Calculated properties

Task: estimate the HSEsol result for Cd8Mg3SnTe16Zn4 (space group I-4, No. 82).
Answer: volume per atom 33 Å^3/atom

Q: What does r2SCAN+rVV10 give for the samarium thorium arsenide Sm3ThAs4 (space group Cmmm, No. 65)?
A: The volume per atom is 26 Å^3/atom.

Q: What does r²SCAN give for FLaSe (space group P63/mmc, No. 194)?
A: The volume per atom is 21 Å^3/atom.

Q: What does r2SCAN+rVV10 give for intermetallic Ca2MgCu2 (space group P4/mbm, No. 127)?
A: The volume per atom is 23 Å^3/atom.

Task: estimate the r²SCAN result for the sodium platinum oxide NaPt3O6 (space group Cmmm, No. 65).
Answer: volume per atom 12 Å^3/atom

Task: estimate the r2SCAN+rVV10 result for Ga3O14Si2Sr3Ta (space group P321, No. 150).
Answer: volume per atom 13 Å^3/atom
Experimentally, it has a volume of 13.15 Å³/atom (diffraction).

Task: estimate the r²SCAN result for RbAuS3 (space group C2/c).
Answer: volume per atom 29 Å^3/atom

Q: What does r²SCAN give for O8SiTiZr2 (space group P2, No. 3)?
A: The volume per atom is 11 Å^3/atom.

Q: What does r2SCAN+rVV10 give for Tm2Te5 (space group Cmcm)?
A: The volume per atom is 29 Å^3/atom.

Task: estimate the r²SCAN result for ZnIn2SnO6 (space group R3).
Answer: volume per atom 12 Å^3/atom

Task: estimate the r²SCAN result for Gd3Sc2Al3O12 (space group P1).
Answer: volume per atom 11 Å^3/atom

Task: estimate the r2SCAN+rVV10 result for the gallium tin telluride GaSnTe (space group R-3m, No. 166).
Answer: volume per atom 32 Å^3/atom